Simulation summary

PET-OMAD-S (machine-learned potential) predicts that alpha-MoB2 (+1% [1-100] uniaxial strain) has a volume of 8.7 Å³ per atom. In the lab, unstrained MoB2 (P6/mmm) shows a volume of 8.36 Å³/atom (diffraction).
SCAN+rVV10 gives SrYAgSe3 (space group Cmcm, #63) (remark: doubtful: it includes the strain energy of another functional's geometry) a formation energy of -1.72 eV per atom.
HSE06 predicts that TiRhCoZn (space group F-43m, #216) has a density of states within about 0.2 eV of the Fermi level of 0.074 states/eV per atom, a shear modulus (Hill average) of 110.8 GPa, a Young's modulus (Hill average) of 281.6 GPa, an elastic constant C11 of 328.5 GPa, an elastic constant C12 of 143.6 GPa and an elastic constant C44 of 125.0 GPa.
PBEsol predicts that wurtzite BeO (space group P6_3mc, #186) (-3.6% [1-100] uniaxial strain) has a hole mass (harmonic mean over directions) of 1.065 m_e, an energy relative to the unstrained cell of 11.45 meV/atom and a uniaxial stress, positive in tension of -14.46 GPa.